Simulation summary

[PBEsol] Ca4Ag3Ge (R-3m), +0.8% uniaxial strain along [11-20]: calculated band gap E_g = 0.00 eV
[GW (G₀W₀@PBE)] B3 MgTe, -0.5% biaxial strain in the (110) plane: calculated band gap E_g = 3.70 eV; vs lab value: unstrained MgTe (F-43m): band gap = 3.5 eV (quoted in the Experimental column of Table 1)
[HSE06] TaPt6Sn (P4/mmm), -4.5% biaxial strain in the (001) plane: calculated band gap E_g = 0.00 eV
[HSE06] cubic Laves phase ZrCo2, +1.5% biaxial strain in the (001) plane: calculated band gap E_g = 0.00 eV